Simulation summary

Formula, Space group, System, measured, Theory, Remark, Result
KI, Fm-3m, -, formation enthalpy = -327.9 kJ/mol (compiled standard enthalpy), r2SCAN, -, formation energy per atom -1.71 eV per atom
triclinic ordered Ge0.125Si0.875 (1 1 3) surface, P1, -, -, r2SCAN, may be polar, surface energy 1.60 J m-2
KV3O7, Pmmn, -, -, r2SCAN+U, -, highest magnetic moment on any atom 0.66 μ_B; saturation magnetic polarisation J_s 0.00 T; energy of the lowest non-ferromagnetic order relative to the ferromagnetic state -9.2 meV per magnetic atom
monoclinic ordered Zr0.5Ti0.5Se2, P2/m, -, -, r2SCAN+rVV10, -, B_0 36 GPa
tetragonal LiMn2O4, I41/amd, -, LiMn2O4 (Fd-3m): formation enthalpy = -1381 kJ/mol (298 K), r2SCAN, -, formation energy per atom -2.13 eV per atom
Na3LiS4, P-6m2, (10-11) surface, -, r2SCAN+rVV10, -, surface energy 0.46 J m-2
monoclinic ordered Sr0.75Ca0.25TiO3, Pm, -, -, PBEsol, -, B_0 156 GPa
orthorhombic SbTeBr, Pnma, -, -, "diffusion Monte Carlo on cohesion (with LDA's fixed nodes, against r2SCAN+rVV10)", -, change in cohesive energy on going from DFT to diffusion QMC -0.13 eV per atom
hexagonal SrGaAsO (10-10) surface, P63mc, -, -, r2SCAN, -, surface energy 0.66 J m-2
tetragonal Na2PdH4, I4/mmm, -, -, the RPA on a reaction (on r2SCAN's orbitals), -, reaction energy for H2 release in the random phase approximation 0.49 eV per molecule
Y3NiAlSe7, P63, -, -, r2SCAN, -, G 31 GPa; Young's modulus of elasticity 78 GPa
ScFe8In4, I4/mmm, -, -, r2SCAN, -, formation energy per atom 0.04 eV per atom